Calculated properties

AlCu4Ga3Se8 (space group P-4, no. 81) by r2SCAN meta-GGA -> magnetic moment 0.00 μB/atom
BaCdO4 (space group P21/c, no. 14) by r²SCANh -> magnetic moment 0.00 μB/atom
Ag3Al5Ga (space group P3m1, no. 156) by revTPSS -> magnetic moment 0.00 μB/atom
Fe3GaTe2 (space group P63/mmc, no. 194) by r2SCAN meta-GGA (remark: the magnetic order is undecided) -> magnetic moment 1.22 μB/atom [experimental value: saturation moment per atom 0.8403 μB (single crystal, 3 K, vibrating sample magnetometry)]
CsO8Ta3 (space group R-3c, no. 167) by HSE06 hybrid DFT -> magnetic moment 0.00 μB/atom
BeCl12Zr6 (space group R-3, no. 148) by r2SCAN meta-GGA -> magnetic moment 0.00 μB/atom
CdGe3Te4 (space group R3m) by r2SCAN meta-GGA -> magnetic moment 0.00 μB/atom
CoGe (space group P6/mmm, no. 191) by DFT (PBEsol) -> magnetic moment 0.00 μB/atom
Co3RuBe16Al3Si (space group R3m) by r2SCAN meta-GGA -> magnetic moment 0.00 μB/atom
AlBa3Sb3 (space group Cmce, no. 64) by r²SCAN+rVV10 -> magnetic moment 0.00 μB/atom
Ba3LaN8Ti2Zr2 (space group Cm, no. 8) by r2SCAN meta-GGA -> magnetic moment 0.00 μB/atom
Mo3Re2Tc3Zr4 (space group P-6m2, no. 187) by r2SCAN meta-GGA -> magnetic moment 0.00 μB/atom